As measured, Ca3Al2Si3O12 (Ia-3d) has a = 11.845 Å (diffraction). At the revPBE+D3 level, Ca3Al2Si3O12 in Ia-3d, #230 shows a unit-cell parameter a of 11.868 Å.
Experimentally, V3Si (Pm-3n) has a = 4.723 Å (A15, with 0.4% Fe, Mn). According to r2SCAN+D4, cubic trivanadium silicide has a unit-cell parameter a of 4.666 Å.
In the lab, MnNiSb (F-43m) shows a Debye temperature of 312 K (bulk value, inelastic neutron scattering). According to vdW-DF2, C1b MnNiSb has a compressional wave velocity vp of 4.32 km/s, a shear sound velocity of 2.25 km/s and a TD of 281 K.
In experiments on Tm2ZnS4 (Pnma), the band gap is 3.6 eV (olivine type). According to B3LYP, Tm2ZnS4 in Pnma, #62 (remark: 4f levels left out) has a calculated energy band gap of 3.81 eV.
At the GGA-PBE level, Mn5Si3-type pentatitanium trisilicide shows a m_spin(Ti) of 0.00 Bohr magnetons.
At the r2SCAN+D4 level, CdCl2-type nickel diiodide (remark: in its own antiferromagnetic order) shows a net spin moment of 0.00 μB per atom.
According to rVV10, HgCr2S4 (mercury thiochromite) in Fd-3m, #227 has a volume per atom of 20.0 Å³ per atom.
As measured, V2CAs (P63/mmc) has a = 3.11, c = 11.3 Å (MAX phase). At the HSE06 level, V2CAs MAX phase shows a unit-cell parameter a of 3.083 Å and a lattice parameter c of 11.146 Å.
In experiments on CoSe2 (Pa-3), the volume is 16.76 Å³/atom (diffraction). According to r2SCAN+rVV10, cubic cobalt diselenide has a volume per atom of 16.7 Å³ per atom.
As measured, Ba2YbTaO6 (Fm-3m) has a = 8.39 Å (diffraction). According to PBE0, cubic double perovskite Ba2YbTaO6 has a unit-cell parameter a of 8.396 Å.
In experiments on Rh2O3 (R-3c), a = 5.108, c = 13.81 Å (powder). At the vdW-DF3-opt2 level, corundum-type rhodium sesquioxide shows a unit-cell parameter a of 5.153 Å and a lattice parameter c of 13.859 Å.
When Cu3PS4 (Pmn21) is measured, a = 7.282, b = 6.339, c = 6.075 Å (diffraction, on the paper's own axes). At the HSE06+D3 level, Cu3PS4 (copper(I) tetrathiophosphate) in Pmn21, #31 shows a unit-cell parameter a of 7.160 Å, a unit cell dimension b of 6.243 Å and a lattice parameter c of 5.999 Å.
Experiment gives Sr2CuO2Cl2 (I4/mmm) a static permittivity of 8.3 (quoted experimental value). According to HSE06, Sr2CuO2Cl2 in I4/mmm has a static dielectric constant ε0 of 10.0.
Experiment gives Li2ZnSnSe4 (Pc) a volume of 24.45 Å³/atom (296 K, diffraction). According to LDA, Li2ZnSnSe4 in Pc has a volume per atom of 23.4 Å³ per atom.
Experimentally, Sc2O3 (Ia-3) has a static permittivity of 14.5. At the revPBE+D3 level, cubic scandium(III) oxide in Ia-3, #206 shows a static dielectric constant ε0 of 16.9.
In experiments on LaS (Fm-3m), a = 5.85 Å. At the vdW-DF2 level, NaCl-type lanthanum monosulphide shows a unit-cell parameter a of 6.038 Å.